With PBEsol, we obtain for Pt₂CuAl₃ (space group P4/mmm, No. 123) a mean atomic volume of 13.9 Å³/atom. With PBEsol0+SOC, we obtain for HgZnSeTe (space group P3m1) (remark: doubtful: the cell isn't fully relaxed) a mean atomic volume of 27.8 Å³/atom. With PET-OMat-S+D3(BJ) (machine-learned potential), we obtain for Sc3InN4 (space group Pmmm) (+1.2% biaxial strain in the (010) plane) a mean atomic volume of 11.8 Å³/atom. With PBEsol, we obtain for Ta₂V₂AlSn (space group C2/m, No. 12) a mean atomic volume of 16.1 Å³/atom. Calculations on SrRuIrSe₆ (space group P312, No. 149) with HSE06 yield a mean atomic volume of 22.6 Å³/atom. With vdW-DF3-opt1, we obtain for Sr₂STe (space group P4/mmm, No. 123) a mean atomic volume of 31.8 Å³/atom. Calculations on CuSe (space group C2/m, No. 12) with rVV10 yield a mean atomic volume of 19.2 Å³/atom. As measured, CuSe (P63/mmc) has a volume of 19.31 Å³/atom (diffraction). Calculations on Co₂P₂SeS (space group P2₁, No. 4) with r2SCAN+rVV10 yield a mean atomic volume of 13.7 Å³/atom. With MS1, we obtain for HfMoNi₆ (space group P6̄m2, No. 187) a mean atomic volume of 11.9 Å³/atom. With rVV10, we obtain for ZrTiSnS₆ (space group Cm, No. 8) a mean atomic volume of 22.5 Å³/atom. With HSE06, we obtain for Sn₂SeTe (space group R3̄m, No. 166) a mean atomic volume of 29.6 Å³/atom. With PBEsol+D3(BJ), we obtain for RbAsTe2 (space group R3m) a mean atomic volume of 31.8 Å³/atom. With AFQMC, we obtain for cubic SrTiO₃ (space group Pm3̄m, No. 221) a mean atomic volume of 11.8 Å³/atom. When it is measured, the volume is 11.91 Å³/atom (diffraction). Calculations on ZrAs (space group P63/mmc) (started as NiAs type) with MS1 yield a mean atomic volume of 20.8 Å³/atom. With HSE06, we obtain for RhAsSe (space group P213) a mean atomic volume of 17.4 Å³/atom. Calculations on VGe₂ (space group I4/mmm, No. 139) with rMS-RPBEl yield a mean atomic volume of 14.5 Å³/atom.